Formula & Space group & Case & Method & Remark & Result & lab value \\
\hline
BiNbO4 & Pnna & - & r²SCANh & - & high-frequency dielectric constant 5.21; lowest zone-centre optical mode frequency 22 cm-1; ω_max(Γ) with LO–TO splitting 902 cm-1 & - \\
As1 Cu1 Tl1 & P4/nmm, no. 129 & - & r²SCAN, from the Fermi surface & - & mean free-carrier plasma frequency ωpl 4.76 eV & - \\
NaNdBr4 & P-1 & - & r²SCAN+rVV10 & 4f moments left out & magnetic moment 0.00 μB/atom & - \\
N4 Sc1 Zr3 & Pm-3m, no. 221 & - & r²SCAN & - & magnetic moment 0.00 μB/atom & - \\
Mg4MnTe4Se & I-4 & - & r²SCAN+rVV10 & - & largest site-resolved magnetic moment 4.40 μ_B; magnetization 0.00 T; lowest energy among non-FM spin configurations, referenced to FM -1 meV per magnetic atom & - \\
As1 Cd1 P1 Si1 & Cc, no. 9 & carriers: holes & a model fitted to full electron-phonon transport (PBEsol, on bands fitted to HSE06's, with spin-orbit coupling) & - & p-type PF_max (averaged over directions, model fitted to full electron-phonon matrix elements) 13 μW/(cm K²) & - \\
cubic antiperovskite Ca3PN & - & - & r²SCAN+rVV10, without spin-orbit coupling, over all directions & - & average electron effective mass 0.39 m0 & - \\
pekovite (SrSi2B2O8) & - & - & r²SCAN & - & magnetic moment 0.00 μB/atom & - \\
ZnBe3Te4 & P-43m & - & Boltzmann equation in the hybrid HSE06 & - & wave-like tunneling fraction of κL at 300 K from the Boltzmann transport equation with HSE06 0.77 %; κph anisotropy ratio (max/min, 300 K, HSE06-BTE) 1.00; κL along the lowest-κL direction (HSE06, 300 K) 25.61 W/m-K; phonon ⟨Γ/ω⟩ at 300 K (HSE06, BTE) 0.42 %; direction-averaged lattice thermal conductivity κ_lat at 300 K from the HSE06 phonon BTE 25.61 W/m-K & - \\
As3 Ge2 Sb1 Zn2 & C2, no. 5 & - & Boltzmann equation in r²SCAN & - & proportion of κL due to wave-like phonon tunnelling at 300 K (Boltzmann equation, r2SCAN) 0.64 %; highest-to-lowest directional ratio of lattice thermal conductivity κl at 300 K obtained by solving the BTE with r2SCAN force constants 1.17; lowest directional κL at 300 K (r2SCAN, phonon BTE) 13.75 W/m-K; mean ratio of phonon line width to phonon frequency at 300 K (DFT-BTE, r2SCAN) 0.77 %; average lattice thermal conductivity at 300 K from the Boltzmann transport equation with r2SCAN 15.03 W/m-K & - \\
O8 Sn1 V3 & P1, no. 1 & - & Boltzmann equation in r²SCAN+U & - & κC/(κP + κC) at T = 300 K (r2SCAN+U phonon BTE) 4.00 %; average phonon linewidth-to-frequency ratio at 300 K from the Boltzmann transport equation with r2SCAN+U 1.30 % & - \\
rocksalt ZrB & Fm-3m, no. 225 & - & r²SCAN & - & theoretical density 5.72 g/cm³; cohesive energy per atom 6.36 eV per atom; N(EF) 0.552 per eV per atom & density = 6.7 g/cm³ (cubic, theoretical density) \\
C49 TiSi2 & Cmcm, no. 63 & - & r²SCAN, for the best-conducting or the mean polarisation & above a zero of ε1 at 0.69 eV that is too damped to count & lowest plasmon energy for the most conductive or the average polarisation 19.16 eV & - \\
Ti2SiC & P63/mmc & - & r²SCAN & - & theoretical density 4.39 g/cm³; energy relative to the most stable decomposition products 34 meV atom⁻¹; cohesive energy per atom 6.27 eV per atom; N(EF) 0.36 per eV per atom & - \\
wolframite-type MnMoO4 & P2/c, no. 13 & - & a learned potential, harmonic, on a structure that the potential relaxed and DFT didn't & - & minimum optical mode frequency at Γ from a machine-learning force field (MLFF, imaginary modes negative) 100 cm-1; ML-potential frequency of the top Gamma-point phonon excluding the LO shift 853 cm-1; lowest phonon frequency at cell-doubling wavevectors from a machine-learning potential (negative if imaginary) 33 cm-1; most negative phonon frequency (MLIP, 0 if no imaginary modes) 0 cm-1; maximum phonon frequency (machine-learning potential) 886 cm-1; mean phonon frequency ⟨ω⟩ (MLIP) 377 cm-1 & MnMoO4 (C2/m): highest zone-centre phonon = 944 cm⁻¹ (powder, Raman spectroscopy) \\
B4 Mn1 Mo2 W1 & Amm2, no. 38 & - & r²SCAN & - & G 194 GPa; E 476 GPa & - \\
Mg2 O3 Zn1 & Immm, no. 71 & temperature: 300 & Boltzmann equation in r²SCAN+rVV10 & - & average lattice thermal conductivity at 300 K (r2SCAN+rVV10) 18.6 W/m-K; lowest directional κL at 300 K (r2SCAN, phonon BTE) 16.65 W/m-K; highest-to-lowest directional ratio of lattice thermal conductivity κl at 300 K obtained by solving the BTE with r2SCAN force constants 1.24; mean ratio of phonon line width to phonon frequency at 300 K (DFT-BTE, r2SCAN) 1.76 %; proportion of κL due to wave-like phonon tunnelling at 300 K (Boltzmann equation, r2SCAN) 2.81 % & - \\
huntite-type YGa3(BO3)4 & R32 & - & r²SCANh & - & high-frequency dielectric constant 3.22; lowest zone-centre optical mode frequency 48 cm-1; ω_max(Γ) with LO–TO splitting 1462 cm-1 & - \\
Be1 Cu1 Ga1 Se3 & I-42d, no. 122 & - & r²SCAN+rVV10 & - & cell volume per atom 20.0 Å³/atom & - \\
Cr1 Nd1 O4 Sr1 & I4mm, no. 107 & - & HSE & 4f levels left out & computed minimum direct band gap 3.98 eV & - \\
Ga2 Ge1 N4 Zn1 & Pmn2_1, no. 31 & start: r²SCAN, carriers: holes & G0W0 from r²SCAN, with spin-orbit coupling where it matters, at 300 K & - & hole DOS effective mass (G0W0) 2.11 m0 & - \\
Pd1 Rh1 Sn1 & Pnma, no. 62 & - & r²SCAN & - & theoretical density 11.17 g/cm³; energy relative to the most stable decomposition products -6 meV atom⁻¹; cohesive energy per atom 4.70 eV per atom; N(EF) 0.58 per eV per atom & - \\
Ag1 Ga1 Se4 Sn1 & I-4, no. 82 & - & r²SCAN+rVV10 & - & E_f -0.47 eV per atom & - \\
Ag1 Pm2 & P4/mmm, no. 123 & - & r²SCAN & - & theoretical density 7.67 g/cm³; energy relative to the most stable decomposition products 14 meV atom⁻¹; N(EF) 1.02 per eV per atom & - \\